Computed values

Compound	Space group	Case	experiment	Functional	Remark	Total magnetic moment per atom [μ_B/atom]
MnCoPtNi(110) surface	Pmm2	8.5 Å thin film	-	DFT-LDA	-	1.5
Mn2P2As3BrCl2	Cm	-	-	r2SCAN+rVV10	-	0.9
KCrAs2S7	C2	-	-	PBEsol0	-	0.3
HfVS4	C2/m	-	-	hybrid DFT (HSE06)	-	0.2
FeCu3Co4Mn4Ni4	I4mm	-	-	DFT (PBE)	-	1.3
Sr2SbVO6	Amm2	-	-	DFT (PBE)	-	0.1
Au	-	(111)-oriented film, approximately 12 Å thick, with Fe on the outermost Au sites	-	DFT (PBEsol)	-	1.2
KFeCl3(001) surface	Pnma	7.1 Å thin film	-	DFT (PBEsol)	-	0.8
NiFe	Pmmn	(100) surface, 5.0 Å film	-	DFT (PBEsol)	-	1.8
Co2B(101) surface	I4/mcm	6.4 Å thin film	-	DFT-LDA	-	0.6
1T-CrTe2	P-3m1	-	saturation moment per atom = 0.5667 μB	vdW-DF	-	0.8
TiRuO4(010) surface	Cmmm	6.7 Å thin film	-	revPBE	-	0.3
brucite-type H2FeO2	-	2D slab, 3 ML	-	HSE03	doubtful	0.8
MnAs(001) surface	Pnma	11.9 Å thin film	-	rev-vdW-DF2	-	1.0
fcc Co(001) surface	-	15.8 Å thin film	-	DFT (PBE)	-	1.7
CoFe(100) surface	Cmmm	4.2 Å thin film	-	DFT (PBEsol)	-	2.3